DFT results

PBEsol run on Al₅B₂P₂As₅ (R3m) finished: formation energy = -0.17 eV per atom
LDA run on Nb₂RuCu₃ (P6₃/mmc), keeping the Nb₂RuAl₃ lattice finished: theoretical band gap = 0.00 eV
MS-PBEl run on PdAuIn₄ (P4/mmm) finished: volume = 22.6 Å³ per atom
PBEsol run on BaSe₂Mo₂O₁₁ (Cmc2₁) finished: longest distance from Mo to its first shell of neighbours = 2.228 Å
LDA run on TiMoS₂Te₂ (P6̄m2), +0.75% (0001) biaxial strain (remark: doubtful: the smearing may have much effect on the result) finished: density of states within about 0.2 eV of the Fermi level = 0.627 states/eV per atom, largest spin moment on one atom = 0.000 μB
r²SCAN run on UWN4 (P4/mmm), +0.5% biaxial strain in the (001) plane finished: strain normal to the (001) plane = -0.238 %
PBEsol run on Sr₅PbS₆ (P3̄1m) finished: bulk modulus = 53 GPa
AM05 run on calcium silicon nitride (P4/nmm) (remark: doubtful: the gap is so narrow that the bands may be inverted) finished: mean electron effective mass = 0.45 electron masses
HSE06 run on MoSi2 (P4/mmm) finished: density of states within about 0.2 eV of the Fermi level = 0.237 states/eV per atom, mean Fermi velocity = 4.644 10⁵ m/s
PBEsol run on TaNi₇ (C2/m) finished: volume = 11.1 Å³ per atom
HSE06 run on NbCo (Pmma) finished: density of states within about 0.2 eV of the Fermi level = 0.640 states/eV per atom, mean Fermi velocity = 4.549 10⁵ m/s
HSE06 run on RhCoAl₂ (Fm3̄m) finished: volume = 12.2 Å³ per atom
PET-OMat-S (machine-learned potential) run on Hf₅MnCo₄ (P4/mmm) finished: lowest optical phonon at the zone centre (negative if imaginary) = 42.59 cm⁻¹
SevenNet-0 (machine-learned potential) run on Cd₃Ga₃Si₂SbO₁₄ (P321) finished: formation energy = -1.88 eV per atom
PBEsol run on YPd2Ge2 (I4/mmm) finished: density of states within about 0.2 eV of the Fermi level = 0.527 states/eV per atom
vdW-DF-cx run on TaMn₂S₆ (C2/m), ferromagnetic finished: net magnetic moment = 0.58 μB per atom
PET-OMat-S (machine-learned potential) run on Mn₂C (Pnnm) finished: formation energy = -0.14 eV per atom
PET-OMat-S (machine-learned potential) run on Nb₆CoPt (Pm3̄) finished: volume = 17.1 Å³ per atom
MACE-MPA-0 (machine-learned potential) run on TiReSe₂Te₂ (C2/m) (remark: doubtful: it includes the strain energy of another functional's geometry) finished: formation energy = -0.43 eV per atom
PBEsol+DMFT run on ZrNi₂Si₂ (I4/mmm) finished: largest lasting moment of a d shell in the paramagnet = 0.063 μB, largest instantaneous moment of a d shell = 0.966 μB, mass enhancement of the quasiparticles = 1.139
HSE06 run on Cd₆HgTe₇ (R3m) finished: theoretical smallest direct gap = 1.054 eV
PBEsol run on Cs2LiSbCl6 (Fm-3m) finished: volume = 28.1 Å³ per atom
PBEsol+D3 run on elemental nitrogen (Cmcm) finished: theoretical smallest direct gap = 7.226 eV [experiment: N2 (Pa-3): optical gap 8.5 eV (film, 6 K, VUV absorption)]
MACE-MPA-0+D3(BJ) (machine-learned potential) run on SrBi₂S₄ (Cmcm) (remark: without LO-TO splitting) finished: highest zone-center phonon frequency = 321 cm⁻¹